Q: What does PBEsol give for TiGeO4 (space group I41/amd, tetragonal) (using the ZrGeO4 cell parameters) (remark: doubtful)?
A: The transverse speed of sound in a polycrystal is 3.404 km/s and the elastic Debye temperature is 497.6 K.

In experiments on Ni3Al (Cu3Au type, Pm-3m), the Debye temperature is 467 K (calorimetric, from fit over 10 to 15 K, heat capacity).
Q: What does BEEF-vdW give for trinickel aluminide (Ni3Al) (space group Cmmm, orthorhombic)?
A: The transverse speed of sound in a polycrystal is 2.873 km/s and the elastic Debye temperature is 425.3 K.

Task: estimate the SevenNet-l3i5 (machine-learned potential) result for Zr6O3N (space group R-3, rhombohedral).
Answer: transverse speed of sound in a polycrystal 3.024 km/s and elastic Debye temperature 415.9 K

Q: What does PBEsol give for PtNiF6 (space group R-3, rhombohedral)?
A: The transverse speed of sound in a polycrystal is 2.203 km/s and the elastic Debye temperature is 317.9 K.

Task: estimate the PBEsol result for Zn2Cd2SeTe3 (space group P-4m2, tetragonal).
Answer: transverse speed of sound in a polycrystal 1.759 km/s and elastic Debye temperature 190.4 K

Q: What does MACE-MPA-0 (machine-learned potential) give for Ti2ZrHfAs2 (space group Cmmm, orthorhombic)?
A: The transverse speed of sound in a polycrystal is 3.108 km/s and the elastic Debye temperature is 398.8 K.

Q: What does r2SCAN give for BaSrO4 (space group C2/m, monoclinic)?
A: The transverse speed of sound in a polycrystal is 2.882 km/s and the elastic Debye temperature is 384.7 K.

In experiments on AgCaAs (P-62m), the Debye temperature is 278 K (single crystal, calorimetric, low-temperature Cp/T fit with T^3 and T^5 terms).
Task: estimate the PBEsol result for AgCaAs (space group I41md, tetragonal).
Answer: transverse speed of sound in a polycrystal 1.869 km/s and elastic Debye temperature 221.2 K